ordered CuBSe$_{1.5}$S$_{0.5}$ (space group Pmn2$_1$, No. 31), (210)-oriented surface
functional: r²SCAN
ionization potential: 5.17 eV

RbMn8As4Te2 (space group I4/mmm)
functional: r²SCAN
bulk modulus: 23 GPa

Heusler SnPd$_2$Dy
functional: r²SCAN
remark: 4f moments left out
magnetic moment: 0.00 μB/atom

aluminum orthoborate (AlBO$_3$) (space group P2$_1$/c, No. 14)
functional: r²SCAN
volume: 7.7 Å³/atom
lab value: AlBO3 (R-3c): volume 7.91 Å³/atom (diffraction)

Bi$_2$AgTlSe$_4$ (space group R-3m, No. 166), temperature: 600, bands: hse06, carriers: electrons, doping: 19
functional: strained cells' levels (r2SCAN, without spin-orbit coupling)
electrons' deformation potential: 3.8 eV

wolframite indium niobate, (010)-oriented surface
functional: r²SCAN
ionization potential: 7.30 eV

Fe$_3$Ge$_2$O$_8$ (space group C2/m, No. 12)
functional: r2SCAN+U
volume: 11.7 Å³/atom
lab value: Fe3Ge2O8 (P21/c): volume 11.06 Å³/atom (diffraction)

AlAcS$_3$ (space group Pnma, No. 62)
functional: HSE06
computed least direct gap: 1.68 eV

CaSrNaGeN$_3$ (space group C2/m, No. 12)
functional: r²SCAN
bulk modulus: 86 GPa

ordered AlSb$_{0.5}$As$_{0.5}$ (space group I-42d, No. 122), (110)-oriented surface
functional: r2SCAN+rVV10
surface energy: 0.84 J/m2

Si$_{11}$As$_4$ (space group F-43m, No. 216), wavelength: 850, thickness: 600, diameter: 5, bias: 1.2, gap: G0W0, bands: hse06
functional: G0W0@r2SCAN, with r2SCAN's spin-orbit correction
computed band gap in the photodiode: 1.17 eV

beryllium arsenide (Be$_3$As$_2$) (space group P4$_2$/nmc, No. 137)
functional: r²SCAN
magnetic moment: 0.00 μB/atom

Sr3Ge2N2 (space group P21/m), (20-1) surface
functional: r2SCAN+rVV10
work function: 2.94 eV

PdCuO$_2$ (space group Pmna, No. 53), temperature: 300, mass of: O, mass: 40.0
functional: Boltzmann equation in r2SCAN+U, with O's mass set to 40
remark: without scattering by spins
lattice thermal conductivity along b at 300 K by the Boltzmann equation in r2SCAN+U, with one element's mass changed: 40.50 W/(m K)
lattice thermal conductivity along c at 300 K by the Boltzmann equation in r2SCAN+U, with one element's mass changed: 43.31 W/(m K)

Cd3Ga2Si2P4S4 (space group P-4)
functional: TASK
computed band gap: 2.93 eV

Nb$_8$Ca$_4$Sr$_2$BaKO$_{24}$ (space group Pmmm, No. 47)
functional: r²SCAN
density: 5.34 g/cm³
energy above competing phases: 45 meV/atom
cohesive energy: 6.40 eV/atom
states at Fermi level: 0.26 per eV per atom